Simulation summary

Calculations on Ta3GaC2 (space group P63/mmc) with HSE06 hybrid DFT yield a ΔE_f of -0.71 eV per atom. With r2SCAN meta-GGA, we obtain for MoRuCu (space group I4mm) a ΔE_f of 0.16 eV per atom. With r2SCAN meta-GGA, we obtain for GePbSi2C3Sn (space group Cm) a ΔE_f of 0.59 eV per atom. Calculations on FePd2Al3 (space group P-3m1) with r2SCAN meta-GGA (remark: not the ground state) yield a ΔE_f of -0.65 eV per atom. With MACE-MPA-0+D3(BJ) (machine-learned potential), we obtain for ZnAlAsO (space group Pca21) a ΔE_f of -1.02 eV per atom. Calculations on ordered Mo1.5W1.5Pt (space group R32) with SevenNet-l3i5 (machine-learned potential) yield a ΔE_f of -0.10 eV per atom. With DFT (PBEsol), we obtain for InGa3NAs3 (space group Amm2) a ΔE_f of -0.03 eV per atom. Calculations on CsLaSSe (space group R3m) with HSE06 hybrid DFT yield a ΔE_f of -2.04 eV per atom. With optB86b-vdW, we obtain for ordered InP0.6As0.2Sb0.2 (space group Cm) (remark: doubtful: it includes the strain energy of another functional's geometry) a ΔE_f of -0.14 eV per atom. Calculations on ordered Mg0.8Zn0.2S0.8Te0.2 (space group I-4) with r2SCAN meta-GGA yield a ΔE_f of -1.37 eV per atom. With r2SCAN meta-GGA, we obtain for BaZnS2O8 (space group R-3) a ΔE_f of -2.00 eV per atom. Experiment gives ScAu4 (I4/m) a formation enthalpy of -286.5 kJ/mol (high-temperature direct synthesis calorimetry). Calculations on ScAu4 (space group I4/m) with r2SCAN meta-GGA yield a ΔE_f of -0.59 eV per atom.